Computed values

[DFT-r2SCAN] Zr3AsSe3 (P3m1) (remark: the magnetic order is undecided): maximum local magnetic moment = 0.18 μB, magnetization = 0.00 T, modulus of the electron spin polarization P(EF) = 0.0 %, min(E_non-FM) − EFM = -1 meV per magnetic atom
[DFT-r2SCAN] chromium iron phosphide CrFeP4 (P2/m): maximum local magnetic moment = 2.01 μB, magnetization = 0.00 T, min(E_non-FM) − EFM = -103.1 meV per magnetic atom
[DFT-r2SCAN] Sr2CuO2Cl2 (I4/mmm): maximum local magnetic moment = 0.50 μB, magnetization = 0.00 T, min(E_non-FM) − EFM = -79 meV per magnetic atom; vs observed: ordered moment = 0.34 μB (K2NiF4 type, single crystal, for Cu, 10 K, neutron diffraction)
[r²SCAN+rVV10] Mg3SbN (P6_3/mmc): maximum local magnetic moment = 0.17 μB, magnetization = 0.02 T, modulus of the electron spin polarization P(EF) = 45 %, min(E_non-FM) − EFM = 14 meV per magnetic atom
[r²SCAN+U] gallium chromium fluoride GaCrF6 (R-3): maximum local magnetic moment = 2.42 μB, magnetization = 0.38 T, min(E_non-FM) − EFM = 1 meV per magnetic atom
[r²SCAN+rVV10] ZnCr2Se4 (Fd-3m): maximum local magnetic moment = 2.90 μB, magnetization = 0.48 T, min(E_non-FM) − EFM = 8 meV per magnetic atom; vs observed: ordered moment = 3 μB (for Cr, 4.2 K), saturation moment per atom = 0.8571 μB (spinel, 2 K, magnetisation)
[r²SCAN+D4] VO(OH) (Pc): maximum local magnetic moment = 1.53 μB, magnetization = 0.71 T, min(E_non-FM) − EFM = 12 meV per magnetic atom
[DFT-r2SCAN] sodium nickel tin sulfide NaNi3SnS2 (R-3m) (remark: the magnetic order is undecided): maximum local magnetic moment = 0.38 μB, magnetization = 0.00 T, modulus of the electron spin polarization P(EF) = 0.0 %, min(E_non-FM) − EFM = -1.9 meV per magnetic atom
[DFT-r2SCAN] CrSiAs (C2/m) (remark: the magnetic order is undecided): maximum local magnetic moment = 0.66 μB, magnetization = 0.14 T, modulus of the electron spin polarization P(EF) = 24 %, min(E_non-FM) − EFM = 2 meV per magnetic atom
[DFT-HSE06] LiMnBr4 (P21/c): maximum local magnetic moment = 3.97 μB, magnetization = 0.30 T, min(E_non-FM) − EFM = 3 meV per magnetic atom
[r²SCAN+rVV10] La3MnBi5 intermetallic (P6_3/mcm): maximum local magnetic moment = 4.17 μB, magnetization = 0.17 T, modulus of the electron spin polarization P(EF) = 28 %, min(E_non-FM) − EFM = 42 meV per magnetic atom
[DFT-r2SCAN] HfTiNb2 (Fm-3m): maximum local magnetic moment = 0.71 μB, magnetization = 0.18 T, modulus of the electron spin polarization P(EF) = 9 %, min(E_non-FM) − EFM = 29 meV per magnetic atom
[r²SCAN+rVV10] La6InGa (P4/mmm) (remark: the magnetic order is undecided): maximum local magnetic moment = 0.12 μB, magnetization = 0.04 T, modulus of the electron spin polarization P(EF) = 11 %, min(E_non-FM) − EFM = 1 meV per magnetic atom
[DFT-r2SCAN] zirconium zinc nitride Zr6ZnN (R-3) (remark: the magnetic order is undecided): maximum local magnetic moment = 0.07 μB, magnetization = 0.09 T, modulus of the electron spin polarization P(EF) = 9 %, min(E_non-FM) − EFM = 3 meV per magnetic atom
[r²SCAN+rVV10] bismuth chromium sulfide BiCrS3 (R3c): maximum local magnetic moment = 2.76 μB, magnetization = 0.34 T, min(E_non-FM) − EFM = 11 meV per magnetic atom
[DFT-r2SCAN] manganese chromium nitride MnCrN2 (P4/mmm): maximum local magnetic moment = 3.33 μB, magnetization = 0.00 T, modulus of the electron spin polarization P(EF) = 0.0 %, min(E_non-FM) − EFM = -133 meV per magnetic atom
[DFT-r2SCAN] titanium platinum hydride Ti2PtH2 (I4/mmm) (remark: the magnetic order is undecided): maximum local magnetic moment = 0.15 μB, magnetization = 0.13 T, modulus of the electron spin polarization P(EF) = 31 %, min(E_non-FM) − EFM = 3.3 meV per magnetic atom
[DFT-r2SCAN] Mn3NiH (P-4m2): maximum local magnetic moment = 3.23 μB, magnetization = 0.00 T, modulus of the electron spin polarization P(EF) = 0.0 %, min(E_non-FM) − EFM = -164 meV per magnetic atom
[DFT-r2SCAN] Lu2ScIn intermetallic (P4/mmm): maximum local magnetic moment = 0.68 μB, magnetization = 0.00 T, modulus of the electron spin polarization P(EF) = 0.0 %, min(E_non-FM) − EFM = -12 meV per magnetic atom
[DFT-r2SCAN] strontium calcium copper nitride SrCa2Cu2N3 (I4/mmm) (remark: the magnetic order is undecided): maximum local magnetic moment = 0.21 μB, magnetization = 0.00 T, modulus of the electron spin polarization P(EF) = 0.0 %, min(E_non-FM) − EFM = -3.9 meV per magnetic atom
[DFT-r2SCAN] KMn2AsSe (I4mm): maximum local magnetic moment = 4.00 μB, magnetization = 0.00 T, min(E_non-FM) − EFM = -438 meV per magnetic atom
[DFT-PBE] Mn2IrPt (P4/mmm): maximum local magnetic moment = 3.27 μB, magnetization = 0.00 T, modulus of the electron spin polarization P(EF) = 0.0 %, min(E_non-FM) − EFM = -349 meV per magnetic atom
[DFT-r2SCAN] sodium niobium sulfide NaNb3S6 (P-31m) (remark: the magnetic order is undecided): maximum local magnetic moment = 0.10 μB, magnetization = 0.01 T, modulus of the electron spin polarization P(EF) = 5 %, min(E_non-FM) − EFM = 1 meV per magnetic atom
[r²SCAN+rVV10] KTi2Sb2H (P4/mmm): maximum local magnetic moment = 0.42 μB, magnetization = 0.00 T, modulus of the electron spin polarization P(EF) = 0.0 %, min(E_non-FM) − EFM = -30 meV per magnetic atom
[DFT-r2SCAN] Ni2RuBe2 intermetallic (I4/mmm) (remark: the magnetic order is undecided): maximum local magnetic moment = 0.70 μB, magnetization = 0.38 T, modulus of the electron spin polarization P(EF) = 37 %, min(E_non-FM) − EFM = 3 meV per magnetic atom
[DFT-r2SCAN] HfTiPd4Pt2 (I4/mmm): maximum local magnetic moment = 0.21 μB, magnetization = 0.00 T, modulus of the electron spin polarization P(EF) = 0.0 %, min(E_non-FM) − EFM = -0.6 meV per magnetic atom
[DFT-r2SCAN] gadolinium titanium hydride GdTi3H8 (Pm-3m): maximum local magnetic moment = 6.82 μB, modulus of the electron spin polarization P(EF) = 48 %
[DFT-r2SCAN] CaCu5-type ThNi5: maximum local magnetic moment = 0.40 μB, magnetization = 0.19 T, modulus of the electron spin polarization P(EF) = 49 %, min(E_non-FM) − EFM = 16 meV per magnetic atom
[r²SCAN+U] lithium thallium iron fluoride Li2TlFeF6 (R-3) (remark: the magnetic order is undecided): maximum local magnetic moment = 4.10 μB, magnetization = 0.00 T, min(E_non-FM) − EFM = 0.0 meV per magnetic atom
[DFT-r2SCAN] chromium boride Cr2B3 (Cmcm): maximum local magnetic moment = 1.62 μB, magnetization = 0.00 T, modulus of the electron spin polarization P(EF) = 0.0 %
[DFT-r2SCAN] La12Sn4C3 (Im-3m): maximum local magnetic moment = 0.04 μB, magnetization = 0.03 T, modulus of the electron spin polarization P(EF) = 2 %
[DFT-r2SCAN] CuTi3O3 (Pm-3m) (remark: the magnetic order is undecided): maximum local magnetic moment = 0.23 μB, magnetization = 0.07 T, modulus of the electron spin polarization P(EF) = 20 %, min(E_non-FM) − EFM = -1 meV per magnetic atom